crystal; symmetry; method; average volume per atom [Å³/atom]; expt.
half-Heusler LiMgSb; -; r2SCAN meta-GGA; 24.1; -
LiAlO2 (lithium aluminium oxide); #122; HSE06 hybrid DFT; 10.1; LiAlO2 (P41212): volume 10.43 Å³/atom (345 K, diffraction)